First-principles data

DFT (r2SCAN) predicts that a free-standing 2D crystal of In2SbI (remark: doubtful) has an electron effective mass m* of 0.10 m₀.

MACE-MPA-0 (machine-learned potential) gives YPbPSe in P4/mmm, no. 123 (with the lattice vectors of YPbPS) an elastic constant C44 of 19.53 GPa, a ν_H of 0.310, a speed of sound (longitudinal, polycrystalline) of 4.285 km/s, a shear sound speed (polycrystalline) of 2.250 km/s and a Debye temperature derived from elastic moduli of 256.8 K.

DFT (PBEsol) predicts that ordered Nb4NiSn0.5Si0.5 in P422, no. 89 has a lattice constant a of 6.250 angstrom, a c-axis lattice parameter of 5.050 angstrom, a ρ of 8.479 g cm⁻³, a mean nearest-neighbour distance of 2.550 angstrom, a min. Sn–1NN distance of 2.525 angstrom and a longest Sn bond length in the first coordination shell of 2.797 angstrom.

DFT (PBEsol) gives magnesium zinc oxide (Mg3Zn4O7) in R3m, no. 160 (R3m-type order, 43% pairs of dissimilar atoms) a relative energy taking the R3m atomic ordering with 29% unlike-species pairs as zero of -3.431 meV/atom.

PBE+D3(BJ) predicts that AsScSeTe2 in R3m, no. 160 has a cell volume per atom of 26 Å³/atom.

DFT (PBEsol) predicts that Sn2Ge5Te7 in C2/m has a ⟨d⟩ from the Te site to its 6 NNs of 3.005 angstrom.

BLYP predicts that ordered Sc0.4In0.4Ga0.2N in R3m, no. 160 (biaxially strained by +1.5% in the (0001) plane) has a directional harmonic mean hole mass ⟨1/m_h*⟩⁻¹ of 0.679 m₀, an energy relative to the unstrained structure of 6.356 meV/atom and a half-trace of the in-plane stress tensor (compression negative) of 5.361 GPa.

DFT-LDA gives cobalt nickel silicide (Co2NiSi6) in I4/mmm, no. 139 (under uniaxial strain of +1% in the [100] direction) a calculated band gap E_g of 0.0 eV.

DFT (PBEsol) predicts that Si3CO8 in C2, no. 5 has a min. O–1NN distance of 1.384 angstrom and a longest O bond length in the first coordination shell of 1.622 angstrom.

DFT (r2SCAN) gives Ga6PAs5 in P3m1 an electron effective mass m* of 0.07 m₀.

DFT (PBE) predicts that K8LiAlP4 in C2/m (+0.5% biaxial strain in the (010) plane) has a cell volume per atom of 37 Å³/atom.

DFT (r2SCAN) predicts that the Ru-Cu-Al compound Ru2CuAl6 in C2/m, no. 12 has a calculated band gap E_g of 0.0 eV.

SevenNet-0 (machine-learned potential) predicts that ordered HfSn0.5Ge0.5O4 in Cm, no. 8 (remark: without LO-TO splitting) has a top zone-centre optical mode of 871 cm^-1.

DFT (r2SCAN) gives thortveitite-type Mg2As2O7 in C2/m (-1% uniaxial strain along [100]) a cell volume per atom of 12 Å³/atom. As measured, unstrained Mg2As2O7 (C2/m) has a volume of 11.77 Å³/atom (diffraction).

DFT (PBE) predicts that Na3VSb2Cl2 in Fmm2, no. 42 has a cell volume per atom of 27 Å³/atom.

DFT (PBEsol) predicts that ordered Sc0.5In0.5N in C2/m, no. 12 (biaxially strained by +1.5% in the (001) plane) has a cell volume per atom of 12 Å³/atom.